First-principles data

WMoSe4 (space group P-6m2)
functional: PET-MAD-S 1.6+D3(BJ) (machine-learned potential)
remark: without LO-TO splitting
highest zone-center phonon: 355 cm⁻¹

cubic perovskite YAlO3 (space group #221)
functional: PBEsol
remark: without LO-TO splitting
highest zone-center phonon: 804 cm⁻¹

Pb2AlTaO6 (space group Fm-3m)
functional: r2SCAN+rVV10
remark: without LO-TO splitting
highest zone-center phonon: 843 cm⁻¹

Ag2CdSiSe4 (space group #82)
functional: MACE-MPA-0 (machine-learned potential)
remark: without LO-TO splitting
highest zone-center phonon: 350 cm⁻¹

ordered Mg0.75Cd0.25O (space group #221)
functional: PBE
remark: without LO-TO splitting
highest zone-center phonon: 552 cm⁻¹

TiSiO4 (space group #166)
functional: SevenNet-l3i5 (machine-learned potential)
remark: without LO-TO splitting
highest zone-center phonon: 1133 cm⁻¹

TiO2 (space group #137)
functional: PET-MAD-S 1.6+D3(BJ) (machine-learned potential)
remark: without LO-TO splitting
highest zone-center phonon: 673 cm⁻¹
experiment: TiO2 (P42/mnm): highest zone-centre phonon 828 cm⁻¹ (300 K, polarised Raman)

LiNbO3 (space group P4mm), +3.38% shear strain between [001] and [110]
functional: PBEsol
remark: without LO-TO splitting
highest zone-center phonon: 749 cm⁻¹
experiment: unstrained LiNbO3 (R-3): highest zone-centre phonon 738 cm⁻¹ (powder, Raman scattering)